Compound	Symmetry	System	Theory	Remark	Average volume per atom [Å3/atom]	measured
HgCdSeTe	Pmm2	-	Stillinger-Weber (force field)	-	30.8	-
monoclinic LaScTa2O8	Cm	-0.75% biaxial strain in the (001) plane	PBEsol	-	13.1	-
TiGeSi	F222	+1% biaxial strain in the (001) plane	PBE	-	15.5	-
trigonal ZrTaTe4	P-3m1	+0.75% uniaxial strain along [11-20]	LDA	-	26.0	-
trigonal Na2PdC2	P-3m1	-1.2% biaxial strain in the (0001) plane	WC	-	17.7	-
monoclinic Pt3Zn3Ge2	Pm	-	r2SCAN	doubtful: it relaxed to a cell whose proportions differ from the given one's by over 8%	16.0	-
trigonal WNbS3Se	P3m1	-	optB88-vdW	-	19.7	-
monoclinic Hf2ZrTiO8	Cm	at 2 GPa	PBEsol	-	13.2	-
GaB3N4	C2/m	-	r²SCAN+D3(BJ)	-	10.0	-
tetragonal HfCoGa5	P4/mmm	-	optB86b-vdW	-	15.8	-
Na2MnCl4	Pbam	spins alternating (010) planes	PBE	-	23.1	Na2MnCl4 (Pbam): volume 22.66 Å³/atom (diffraction)
tetragonal CaZrO3	P4mm	-	AM05	-	14.1	CaZrO3 (Pm-3m): volume 12.99 Å³/atom (diffraction)
rhombohedral InBP2	R3m	-	r2SCAN	-	18.3	-
orthorhombic NbVSiGe	Pmmm	-	PET-MAD-S 1.6 (machine-learned potential)	-	15.1	-
Cs3KAg2Sb2	Pm	-3% biaxial strain in the (001) plane	PET-MAD-S 1.6 (machine-learned potential)	-	39.4	-
wurtzite BeSe	-	-	GFN1-xTB (tight binding)	-	17.0	-
cubic YHg	Pm-3m	-2% biaxial strain in the (001) plane	PET-OMat-S (machine-learned potential)	-	25.5	unstrained YHg (Pm-3m): volume 24.96 Å³/atom (diffraction)
orthorhombic Cd2Sn2S3Te	Pmmm	at 1 GPa	PBE	-	24.4	-
rhombohedral SnSi3	R3m	+3% uniaxial strain along [0001]	SCAN	-	23.9	-
monoclinic SnGe5	C2/m	-0.5% biaxial strain in the (001) plane	PBE	-	25.7	-
hexagonal Si2CGe	P-6m2	-	LDA	doubtful: it relaxed to a cell whose proportions differ from the given one's by over 8%	19.7	-
tetragonal Mg2HgZnO4	P4/mmm	-	MACE-MPA-0 (machine-learned potential)	-	11.5	-
monoclinic In6N5P	Cm	-	PET-OMat-S (machine-learned potential)	-	17.6	-
triclinic H2ZnSO5	P-1	-2.4% biaxial strain in the (100) plane	r2SCAN	-	9.4	unstrained H2ZnSO5 (C2/c): volume 9.83 Å³/atom (diffraction)